[DFT-PBEsol] TiSiO4 in P21, on the lattice of SiGeO4 (remark: doubtful): hole effective mass m_h* harmonically averaged over directions = 2.832 m_e
[DFT-PBEsol] delafossite CuAlO₂ in R3̄m, No. 166, -1.6% (0001) biaxial strain: lowest ω_opt(Γ) (< 0 if imaginary) = 149.9 1/cm, average high-frequency dielectric constant = 5.767, directionally averaged long-wavelength refractive index = 2.401, optical birefringence (extraordinary minus ordinary) = -0.361; vs expt.: unstrained CuAlO2 (R-3m): electronic permittivity = 5.1 (single crystal, in the basal plane, fit to refractive-index dispersion from interference fringes)
[DFT-PBEsol] Mg₂HfZrO₆ in Fm3̄m, No. 225 (remark: doubtful): hole effective mass m_h* harmonically averaged over directions = 1.549 m_e
[DFT (r2SCAN)] La2SSe2 in P-6m2, +2.4% biaxial strain in the (10-10) plane: strain energy = 7.978 meV atom⁻¹, mean in-plane normal stress in the tension-positive convention = 1.483 GPa
[DFT-PBEsol] LaCuSi in P6₃/mmc, No. 194: density = 6.153 g/cm3, mean distance to the closest neighbouring atom = 2.667 Å, cell parameter a = 4.184 Å, lattice parameter c = 8.208 Å, mean distance between the silicon site and the 3 closest atoms = 2.416 Å; vs expt.: a = 4.265, c = 8.154 Å (diffraction)
[DFT (LDA)] SnBi2S2Te2 in I-4m2 (remark: doubtful: it includes the strain energy of another functional's geometry): E_f = -0.18 eV per atom
[PET-OMAD-S (machine-learned potential)] HfSiO₄ in Cmmm, No. 65, -3% equibiaxial strain in (001), other strain components zero (remark: without LO-TO splitting): top zone-centre optical mode = 937 1/cm; vs expt.: unstrained HfSiO4 (I41/amd): highest zone-centre phonon = 1022 cm⁻¹ (powder, Raman spectroscopy)
[TPSS] CuAsF4 in R-3m (remark: doubtful): hole effective mass m_h* harmonically averaged over directions = 5.010 m_e
[DFT-PBEsol] KScZr₂O₆ in Pmm2, No. 25, pressurized to 3 GPa: calculated minimum direct band gap = 3.890 eV
[DFT-PBE] Fe4Co3Ni in Cmmm, -1.5% biaxial strain in the (001) plane: calculated energy band gap = 0.00 eV
[DFT-PBE] FeIr₃ in Pm3̄m, No. 221 (remark: not the ground state): density = 18.80 g/cm3, mean distance to the closest neighbouring atom = 2.703 Å, cell parameter a = 3.823 Å, mean distance between the iron site and the 12 closest atoms = 2.703 Å; vs expt.: density = 19.3 g/cm³ (chengdeite, X-ray density), a = 3.792 Å (chengdeite)
[BLYP] Ru₃Ge in Pm3̄m, No. 221: density of states N(E) averaged over approximately E_F ± 0.2 eV = 1.712 states/eV per atom, avg. Fermi velocity v_F = 2.505 10⁵ m/s, spin polarization ratio near the Fermi energy = -3.88 %
[MACE-MPA-0 (machine-learned potential)] SrCaHfIrO₆ in I4̄, No. 82, under uniaxial strain of +2.25% in the [100] direction: strain energy = 2.952 meV atom⁻¹, uniaxial stress σ (positive in tension) = 3.316 GPa
[DFT-PBE] InGaAl₂N₄ in Cm, No. 8: volume = 12.1 Å³/atom
[DFT (r2SCAN)] WMoTe₄, freestanding sheet (remark: without LO-TO splitting): top zone-centre optical mode = 284 1/cm
[DFT-PBE] Zn₄S₃Se in Cmmm, No. 65: volume = 17.4 Å³/atom
[PET-MAD-S 1.6 (machine-learned potential)] WMoGeSi3 in Pm: E_f = -0.27 eV per atom
[DFT (r2SCAN)] In₂GaAlO₆ in P6̄m2, No. 187: average electron effective mass = 0.26 m_e
[MACE-MPA-0+D3(BJ) (machine-learned potential)] InGa₅PAs₅ in Cm, No. 8: volume = 23.4 Å³/atom
[rev-vdW-DF2] Sn2GeSi7 in R3m, +1.5% biaxial strain in the (0001) plane: density of states N(E) averaged over approximately E_F ± 0.2 eV = 0.037 states/eV per atom, strain energy = 5.078 meV atom⁻¹, mean in-plane normal stress in the tension-positive convention = 2.256 GPa
[MS2] WTe2, sheet: density of states N(E) averaged over approximately E_F ± 0.2 eV = 0.153 states/eV per atom
[PBE+U] NaLi₃Cr₂O₆ in P2/c, No. 13: E_f = -2.17 eV per atom
[DFT-PBE] GeSiO₄ in P2₁, No. 4 (remark: doubtful: it includes the strain energy of another functional's geometry): E_f = -2.18 eV per atom
[DFT-PBEsol] ilmenite-type MnSnO₃: cell parameter a = 5.359 Å, lattice parameter c = 14.40 Å, density = 6.163 g/cm3, mean distance to the closest neighbouring atom = 2.064 Å; vs expt.: a = 5.359, c = 14.505 Å (diffraction)